Computed values

Ga₃PAsSb in Imm2, +1% biaxial strain in the (001) plane by GLLB-SC → computed Eg (direct) 0.711 eV
SnSiGe₂ in I4̄2d by DFT-PBE (remark: doubtful: the gap is so narrow that the bands may be crossed or inverted) → computed Eg (direct) 0.108 eV
bütschliite K₂CaC₂O₆ by HSE06@PBE → computed Eg (direct) 6.540 eV
laffittite (AgHgAsS₃), -0.5% biaxial strain in the (001) plane by mBJ → computed Eg (direct) 1.851 eV [experimental value: unstrained AgHgAsS3 (Cc): optical gap 1.9 eV (at an unstated temperature)]
W₃MoSe₈ in P6̄m2 by GFN1-xTB (tight binding) (remark: doubtful: it relaxed to a cell whose proportions differ from the given one's by over 8%) → computed Eg (direct) 1.301 eV
zinc-blende GaAs in F4̄3m by DFT (LDA) → computed Eg (direct) 0.428 eV [experimental value: band gap 1.42 eV (zincblende, 300 K, spectroscopic ellipsometry)]
WMo3S8 in Pmm2 by mBJ → computed Eg (direct) 1.579 eV
YInN₂ in P4/nmm by HSE06@PBE → computed Eg (direct) 1.867 eV
CsY₂CAs in P4mm, +1% biaxial strain in the (001) plane by revTPSS → computed Eg (direct) 0.510 eV
RbBr₂I in P4/mmm by hybrid DFT (HSE06) → computed Eg (direct) 1.692 eV
W₂S₃Se in Cm, -2% biaxial strain in the (100) plane by PBE+D3(BJ) → computed Eg (direct) 1.361 eV
TaSbO₅ in Pm by GW (G₀W₀@PBEsol) → computed Eg (direct) 3.352 eV